Computed values

According to DFT (PBE), Li₂PdAl (F-43m, no. 216) (remark: without LO-TO splitting) has a top zone-centre optical mode of 433 cm-1.

At the DFT (PBEsol) level, RbInS₂ (I-42d, no. 122) (at 4.5 GPa) shows a unit-cell edge length a of 7.264 angstrom, a lattice constant c of 7.694 angstrom, a mass density of 4.326 g/cm³, a mean distance to the closest neighbouring atom of 2.599 angstrom, a shortest In–X distance (X in the first shell) of 2.428 angstrom and a largest In–ligand distance in the first coordination shell of 2.428 angstrom.

At the RPBE level, hcp Fe (P63/mmc) (+3.38% shear strain between [1-100] and [11-20]) shows a D(E) averaged from about 0.2 eV below to about 0.2 eV above EF of 1.327 states/eV per atom, an average Fermi velocity of 3.432 10⁵ m/s, an elastic strain energy of 6.437 meV/atom and a τ of 5.767 GPa.

According to DFT (PBEsol), Al₅N₂P₂As (I-4m2, no. 119) has a D(E) averaged from about 0.2 eV below to about 0.2 eV above EF of 0.062 states/eV per atom.

At the PET-OMAD-S (machine-learned potential) level, Ge₃SiO₈ (Cmmm, no. 65) ((001) in-plane biaxial strain of +1%) shows an elastic strain energy of 2.101 meV/atom and a mean in-plane stress σ∥ (positive = tensile) of 3.608 GPa.

According to DFT (PBEsol), AlBa₂NbO₆ (P4/mmm, no. 123) has a C33 of 247.2 GPa and a C44 of 121.2 GPa.

At the DFT (PBE) level, ZrSi₅N₈ (R-3m, no. 166) shows a C13 of 105.1 GPa, a C33 of 440.5 GPa and a C44 of 167.7 GPa.

At the DFT (r2SCAN) level, laffittite (AgHgAsS₃) shows a calculated E_gap of 1.48 eV. In experiments on it, the band gap is 1.9 eV (powder).

At the DFT (PBEsol) level, TiSi₂C₃ (P6₃mc, no. 186) (remark: doubtful: it includes the strain energy of another functional's geometry) shows an E_form of -0.12 eV/atom.

At the EAM (force field) level, Ta₂MoCo₉ (R-3m, no. 166) (+1.6% uniaxial deformation along [0001], cell otherwise fixed) shows an elastic strain energy of 3.062 meV/atom and a uniaxial tensile stress (negative in compression) of 4.920 GPa.

At the DFT (PBEsol) level, NbMoRuCo (Pmmm, no. 47) ((001) in-plane biaxial strain of +2.4%) shows a V/N of 14.2 A^3/atom.

According to PET-OMAD-S (machine-learned potential), TaVS₅ (Pm, no. 6) (remark: without LO-TO splitting) has a top zone-centre optical mode of 425 cm-1.

According to GFN1-xTB (tight binding), WMo₃S₈ (P-6m2, no. 187) ((0001) in-plane biaxial strain of -1%) (remark: doubtful: it relaxed to a cell whose proportions differ from the given one's by over 8%) has a V/N of 17.3 A^3/atom.

At the DFT (PBEsol) level, Sn₃Si₃C₄Ge₂ (Cm, no. 8) ((001) in-plane biaxial strain of +1%) shows a largest Ge–ligand distance in the first coordination shell of 2.606 angstrom and an out-of-plane strain ε⊥ for the (001) orientation of -0.767 %.

At the revPBE level, CoAg (P-6m2, no. 187) (ferromagnetic) shows an E_form of 0.47 eV/atom.

At the DFT (PBE) level, B1 scandium monosulfide ((110) in-plane biaxial strain of +1.5%) (remark: without LO-TO splitting) shows a top zone-centre optical mode of 302 cm-1.